Mg2Sc7InZrTe14Se2 (space group R3m) by r²SCAN -> average volume per atom 31.4 Å^3/atom
tetragonal Lu3RuC (space group P4/mmm, No. 123) by r²SCAN -> average volume per atom 19.0 Å^3/atom
orthorhombic BaSrScGaSnO3 (space group Pbcm, No. 57) by r²SCAN -> average volume per atom 19.3 Å^3/atom
tetragonal LiAlC (space group P4/nmm, No. 129) by r²SCAN -> average volume per atom 11.3 Å^3/atom
monoclinic BiSe2 (bismuth diselenide) (space group C2/m, No. 12) by optB86b-vdW -> average volume per atom 27.6 Å^3/atom
monoclinic Li2V4O11 (space group C2/m, No. 12) by r2SCAN+U+rVV10 -> average volume per atom 15.0 Å^3/atom
Fe3Co14Ni6B6 (space group R-3m) by r²SCAN -> average volume per atom 9.7 Å^3/atom
TiN (titanium(III) nitride) by LDA -> average volume per atom 9.1 Å^3/atom [measured: volume 9.51 Å³/atom (diffraction)]
BaY2F8 (space group C2/m) by r2SCAN+rVV10 -> average volume per atom 13.8 Å^3/atom
monoclinic Tl15Sr16AuBr32Cl16 (space group P2, No. 3) by r²SCAN -> average volume per atom 34.3 Å^3/atom
RbTe3 (space group Cmcm) by r2SCAN+rVV10 -> average volume per atom 37.8 Å^3/atom
monoclinic TiO2 (titanium(IV) oxide) (space group C2/m, No. 12) by r2SCAN+U -> average volume per atom 11.8 Å^3/atom [measured: TiO2 (P42/mnm): volume 10.39 Å³/atom (300 K, diffraction)]